Within GGA-PBEsol, rhombohedral Al2PSb in R3m, #160 (at a pressure of 6 GPa) is found to have a volume of 22.7 Å³/atom.
Within PBE+D3(BJ), gamma-GaSe in R3m is found to have a volume of 24.4 Å³/atom. Measurements on GaSe (P63/mmc) find a volume of 24.13 Å³/atom (diffraction).
Within GGA-PBE, TaMo2C3 in P-6m2 is found to have a volume of 10.8 Å³/atom.
monoclinic Zr2WTiSi4 in Pm, #6 (-0.8% uniaxial strain parallel to [100]) was studied in SevenNet-l3i5 (machine-learned potential), where its volume equals 16.0 Å³/atom.
Within GGA-PBEsol, hexagonal RbFeCl3 in P63/mmc, #194 is found to have a volume of 24.2 Å³/atom.
cubic LiMg2Zn in Fm-3m, #225 was studied in GGA-PBE, where its volume equals 18.2 Å³/atom.
Within r²SCAN+D4, tetragonal Bi2OSCl2 in P-4m2, #115 is found to have a volume of 21.7 Å³/atom.
Within PBE+D3(BJ), trigonal Ga5Al3Te8 in P3m1, #156 is found to have a volume of 30.0 Å³/atom.